r2SCAN+rVV10 run on lithium tellurate (P2₁/c, no. 14), non-spin-polarized finished: volume per atom = 10 Å³/atom [lab value: Li2TeO4 (P4122): volume = 10.82 Å³/atom (diffraction)]
r2SCANh run on Mg₇Be₈InS₁₆ (P2, no. 3) finished: calculated bandgap = 1.9 eV
HSE06, as a correction to r2SCAN+rVV10 run on CuF2 (Cmc21), (010) surface finished: ionization energy I from DFT-HSE06 = 10.37 eV, depth of the HSE06 conduction band edge below the vacuum level at the most stable surface = 5.45 eV
DFT-r2SCAN run on Hf₂Bi (C2/m, no. 12), (001) surface plane finished: electron work function = 4.0 eV
DFT-r2SCAN run on W2ReRh3 (P2/m) finished: mean E_vac for a set of vacancies = 2.88 eV
HSE06+D3 run on CsMg₂BiTe (Pnma, no. 62) finished: calculated E_g^dir = 1.51 eV, calculated E_g^SOC = 1.14 eV, theoretical density = 5.27 g/cc, energy relative to competing phases = 62 meV/atom
DFT-r2SCAN run on RbNa₁₁Rh₆F₃₆ (P3, no. 143) finished: incompressibility = 34 GPa
DFT-r2SCAN run on rhombohedral praseodymium orthoaluminate finished: volume per atom = 11 Å³/atom [lab value: volume = 10.78 Å³/atom (diffraction)]